Computed values

compound	symmetry	lab value	functional	net spin moment [μB/atom]
CoTaWO6	P42nm	-	r2SCAN+U	0.00
RhK$_2$Cl$_2$F$_4$	I4/mmm	-	r2SCAN meta-GGA	0.11
yttrium nickel antimonide (Y$_5$NiSb$_2$)	Pnma	-	r2SCAN+rVV10	0.14
CoKB$_4$O$_6$F$_3$	P2$_1$/c	-	r2SCAN+U	0.20
Y6CuBi2	P-62m	-	r2SCAN+rVV10	0.59
sodium yttrium plutonium sulfide (Na$_4$YPu$_3$S$_8$)	R$\bar{3}$m	-	r2SCAN meta-GGA	0.94
FeSr$_2$O$_3$I	P4/nmm	-	r2SCAN+U+rVV10	0.00
Co-Zn compound Co$_4$Zn$_3$	I4/mmm	-	r2SCAN meta-GGA	0.95
zinc nickel iridium oxide (Zn$_2$NiIrO$_6$)	P2$_1$/c	-	r2SCAN+U	0.00
Li-Sr-Cd compound Li$_9$SrCd$_3$	C2/m	-	r2SCAN meta-GGA	0.00
Hf-Co-Rh compound Hf$_2$CoRh	P4/mmm	-	r2SCAN meta-GGA	0.00
potassium nickel rhodium sulfide (KNiRhS$_3$)	P2$_1$/m	-	r2SCAN meta-GGA	0.00
Y-Ga-Bi compound Y$_{10}$Ga$_3$Bi$_3$	P$\bar{6}$2m	-	r2SCAN meta-GGA	0.06
gallium iridium oxide (GaIrO$_4$)	I4$_1$md	-	r2SCAN meta-GGA	0.00
Ni9O10	P-1	-	r2SCAN+U	0.00
strontium magnesium tantalum oxide (Sr$_2$MgTaO$_6$)	Fm$\bar{3}$m	-	r2SCAN meta-GGA	0.10
potassium cobalt zirconium sulfide (KCoZrS$_3$)	P2$_1$/m	-	r2SCAN meta-GGA	0.00
uranium palladium silicide (UPdSi)	Pnma	-	r2SCAN meta-GGA	0.00
barium iron titanium oxide (Ba$_2$Fe$_2$Ti$_4$O$_{13}$)	C2/m	-	r2SCAN+U	0.00
Hf2NiZn	P4/mmm	-	r2SCAN meta-GGA	0.00
cesium cerium mercury bromide (CsCeHg$_2$Br$_8$)	P$\bar{1}$	-	r2SCAN+rVV10	0.08
Na2PuSn3Se6	C2/m	-	r2SCAN+rVV10	0.00
barium manganese iron fluoride (BaMnFeF$_7$)	P2$_1$/c	-	r2SCAN+U	0.00
cerium actinium nitride (CeAc$_3$N$_4$)	Pmn2$_1$	-	r2SCAN meta-GGA	0.00
Ti-Au-Sn compound Ti$_{12}$AuSn$_3$	Pmmm	-	r2SCAN meta-GGA	0.20
InVCl4	C2/c	-	r2SCAN+U+rVV10	0.33
Fe3CoB4	Pm	-	r2SCAN meta-GGA	0.00
TiCuTeO$_6$	C2/c	-	r2SCAN meta-GGA	0.00
lanthanum manganese palladium germanide (LaMnPdGe$_2$)	I$\bar{4}$m2	-	r2SCAN meta-GGA	0.83
bismuth copper rhodium oxide (Bi$_2$CuRhO$_6$)	P2$_1$/c	-	r2SCAN+U	0.00
ZrNi2P2	P-3m1	-	r2SCAN meta-GGA	0.00
lithium cobalt chloride (Li$_2$CoCl$_4$)	P2/m	Li2CoCl4 (Cmmm): saturation moment per atom 0.34 μB (powder, in a saturating field, 2.5 K, SQUID magnetisation at 70 kOe)	r2SCAN+U	0.00